First-principles data

With DFT (LDA), we obtain for the (101) facet of CaTaGe (space group P4/nmm) (d_slab = 3.6 Å) a computed Eg of 0.00 eV.

Calculations on the (11-20) facet of Rb2LiIrH6 (space group P-3m1) (d_slab = 8.9 Å) with DFT-HSE06 yield a computed Eg of 3.11 eV.

With DFT-PBEsol, we obtain for Ru4CuAl5 (space group P4/mmm) a computed Eg of 0.00 eV.

Calculations on Ru2CoAl2 (space group I4/mmm) with DFT-HSE06 yield a computed Eg of 0.00 eV.

Calculations on the (0001) surface of hexagonal LaBr3 (space group P63/m) (11.1 Å film) with DFT-HSE06 yield a computed Eg of 4.53 eV. In the lab, bulk LaBr3 (P63/m) shows a band gap of 5.9 eV.

Calculations on the (010) facet of V3B4 (space group Immm) (d_slab = 7.5 Å) with PBEsol+DMFT yield a computed Eg of 0.00 eV.

With DFT-HSE06, we obtain for a two-dimensional crystal of CrSCl (chromium sulfide chloride) (space group P3m1) (3-layer stack) a computed Eg of 1.65 eV.

Calculations on CaMgCu (space group P-62m) with r2SCAN+D3(BJ)-ATM yield a computed Eg of 0.00 eV.

With HSE12, we obtain for the (100) facet of BaMgY2O5 (space group Immm) (d_slab = 7.5 Å) a computed Eg of 3.98 eV.

With DFT-HSE06, we obtain for the (101) facet of Mn3Co7 (space group P4/mmm) (d_slab = 4.8 Å) (remark: not the ground state) a computed Eg of 0.00 eV.

Calculations on the (11-20) surface of Ca5Mg (space group P-6m2) (7.6 Å film) with DFT-HSE06 yield a computed Eg of 0.00 eV.

Calculations on a two-dimensional crystal of In2Ga4Te5Se (space group Cm) (2-layer stack) with HSE06+D3(BJ) yield a computed Eg of 1.92 eV.